| Crystal | Symmetry | Case | Theory | Remark | Cell volume per atom [A^3/atom] | measured |
|---|---|---|---|---|---|---|
| Ti3Fe2Ni | P4/mmm | - | DFT (r2SCAN) | - | 12.9 | - |
| stannite-type Cu2CdGeTe4 | - | - | DFT (PBEsol) | - | 27.9 | - |
| Zr4TiZn | P4/mmm | - | MACE-MPA-0 (machine-learned potential) | doubtful: it relaxed to a cell whose proportions differ from the given one's by over 8% | 20.8 | - |
| BaCaAg2As2 | P-3m1 | -1% biaxial strain in the (11-20) plane | LDA+SOC | - | 22.7 | - |
| TiMoCu | P4/nmm | - | hybrid DFT (HSE06) | - | 14.5 | - |
| Hf3Se2 | I4/mmm | uniaxially strained by +1% along [110] | DFT-LDA | - | 20.1 | - |
| ZnN2F2 | C2/m | at 1 GPa | r2SCAN+D3(BJ) | - | 13.2 | - |
| Mg6InAl | Amm2 | - | r2SCAN+rVV10 | - | 21.4 | - |
| Ag2HgSiTe4 | I-42m | - | DFT (r2SCAN) | - | 31.6 | - |
| CsAlSi | P-6m2 | - | AM05 | - | 32.1 | - |
| B1 magnesium telluride | - | at 0.5 GPa | DFT (r2SCAN) | - | 26.0 | MgTe (P63mc) at ambient pressure: volume = 32.42 Å³/atom (diffraction) |
| InGaAsSb | R3m | - | PET-OMat-S (machine-learned potential) | - | 30.2 | - |
| In2Al2P3As | P-4m2 | uniaxially strained by +3% along [110] | GFN1-xTB (tight binding) | - | 24.2 | - |
| ZnS | R3m | - | DFT-LDA | - | 18.6 | ZnS (8-layer polytype, P63mc): volume = 19.71 Å³/atom (diffraction) |
| Ag5Y | P4/mmm | - | hybrid DFT (HSE06) | - | 19.9 | - |
| In2Ga5P6Sb | R3m | - | DFT (r2SCAN) | - | 22.9 | - |
| Rh3Ir | Pm-3m | uniaxially strained by -1.5% along [001] | GAM | - | 14.1 | - |
| Ti2Pt2S3Se5 | Pm | uniaxially strained by +1.5% along [001] | HSE06+D3(BJ) | - | 19.7 | - |
| Ti6AuPd | Pm-3 | - | rev-vdW-DF2 | - | 16.1 | - |
| MgAg5 | F-43m | - | MACE-MPA-0 (machine-learned potential) | - | 19.7 | - |
| AlCl3 | R-3 | at 3 GPa | rVV10 | - | 20.3 | AlCl3 (C2/m) at ambient pressure: volume = 22.09 Å³/atom (diffraction) |
| Ca2YLuCo4Ge4 | C2/m | - | DFT (PBEsol) | - | 17.8 | - |
| GaAl2BP4 | P3m1 | +0.5% biaxial strain in the (0001) plane | optPBE-vdW | - | 18.9 | - |
| Zn2ScPd2 | C2/m | - | BEEF-vdW | - | 16.5 | - |